Calculated properties

HSEsol predicts that cubic NiNa2F6 (Fm-3m) has a computed smallest direct gap of 3.921 eV.
HSE gives rhombohedral GaInSeTe (R3m) a computed smallest direct gap of 1.176 eV.
GGA-PBEsol gives hexagonal Rb3Sb (P63/mmc) (-2.4% biaxial strain in the (0001) plane) (remark: doubtful: the gap is so narrow that the bands may be crossed or inverted) a computed smallest direct gap of 0.313 eV. Experiment gives unstrained Rb3Sb (β, Fm-3m) a band gap of 1.0 eV.
GGA-PBE predicts that rhombohedral Nb2KNaO6 (R3) (at a pressure of 2 GPa) has a computed smallest direct gap of 2.292 eV.
HSE06@PBE predicts that monoclinic Al2In2PAs3 (Pm) has a computed smallest direct gap of 1.633 eV.
LDA predicts that tetragonal lanthanum orthotantalate (LaTaO4) (P-4m2) (same cell size and shape as YTaO4) has a computed smallest direct gap of 1.879 eV.
HSE06@PBE gives monoclinic Al3Ga5N8 (Cm) (biaxially strained by +2.4% in the (001) plane, cell otherwise fixed) a computed smallest direct gap of 3.375 eV.
optB88-vdW gives rhombohedral scandium orthoaluminate (ScAlO3) (R32) a computed smallest direct gap of 4.462 eV.
HSE predicts that tetragonal copper zinc tin sulphide (Cu2ZnSnS4) (I-4) has a computed smallest direct gap of 1.317 eV.
HSE06@PBE gives monoclinic Al8GaInAs10 (Cm) ((100) biaxial strain, ε = -2%) a computed smallest direct gap of 1.794 eV.
GLLB-SC gives trigonal GeSiP2 (P3m1) (at a pressure of 0.5 GPa) a computed smallest direct gap of 1.816 eV.
HSE06@PBE gives lithium niobite (LiNbO2) ((0001) biaxial strain, ε = +0.5%) a computed smallest direct gap of 2.343 eV.
HSE06@PBE gives orthorhombic SnGeO4 (Pmn21) (sheared by +3.38% between the [001] and [100] axes) a computed smallest direct gap of 2.361 eV.
HSE predicts that hexagonal diamond Si (P63/mmc) has a computed smallest direct gap of 1.795 eV. Measurements on Si (Fd-3m) find a smallest direct gap of 3.4 eV (300 K).
HSEsol gives trigonal ScInAg2O4 (P-3m1) (biaxially strained by +2% in the (0001) plane, cell otherwise fixed) a computed smallest direct gap of 2.970 eV.
GGA-PBEsol predicts that fluorite titanium(IV) oxide has a computed smallest direct gap of 1.753 eV. Experimentally, TiO2 (anatase, I41/amd) has a smallest direct gap of 3.5 eV.
HSE06@PBE predicts that trigonal ZrSi3O8 (P3) (-0.8% axial strain in the [0001] direction) has a computed smallest direct gap of 6.888 eV.
revTPSS gives rhombohedral Ga3In2PAs4 (R3m) (at a pressure of 4 GPa) a computed smallest direct gap of 0.431 eV.
r²SCAN gives InAlPAs (Pmm2) a computed smallest direct gap of 1.380 eV.
HSE06@PBE predicts that hexagonal NaRb5Se3 (P-62m) has a computed smallest direct gap of 1.923 eV.
HSE06@PBE gives rorisite (CaFCl) (P4/nmm) (same cell size and shape as SrFCl) a computed smallest direct gap of 7.210 eV.
GGA-PBEsol predicts that Hf3Si3N8 (R3) (+1.5% uniaxial strain along [1-100]) has a computed smallest direct gap of 2.712 eV.
HSE predicts that SrCaSn2O6 (P4/mmm) has a computed smallest direct gap of 2.888 eV.
HSE06@PBE gives a sheet of Sb2STe2 (+2.25% biaxial strain in its plane) (remark: doubtful: the k-points may have missed a band edge, or a crossing of bands) a computed smallest direct gap of 1.296 eV.
HSE06@PBE predicts that cubic potassium metatantalate has a computed smallest direct gap of 4.471 eV. Experimentally, it has a smallest direct gap of 4.15 eV (295 K, spectroscopic ellipsometry).
HSE predicts that monoclinic Mo2W2SSe7 (Pm) has a computed smallest direct gap of 1.589 eV.
PBE0@PBE gives Cd2SeS (P-4m2) (+2% uniaxial strain along [100]) a computed smallest direct gap of 2.324 eV.
HSE predicts that rhombohedral HgZnSTe (R3m) (same cell size and shape as CdHgSTe) has a computed smallest direct gap of 0.256 eV.
GGA-PBE predicts that rhombohedral KO3Br (R3m) has a computed smallest direct gap of 3.885 eV.
HSE06@PBE gives β-GaInO3 (at a pressure of 10 GPa) a computed smallest direct gap of 3.575 eV. When GaInO3 (β-Ga2O3 type, C2/m) at ambient pressure is measured, the band gap is 3.3 eV (approximate).
TPSS predicts that CdHgS2 (R3m) has a computed smallest direct gap of 0.294 eV.
GW (G0W0@PBE) gives cubic perovskite potassium cadmium trifluoride a computed smallest direct gap of 7.665 eV.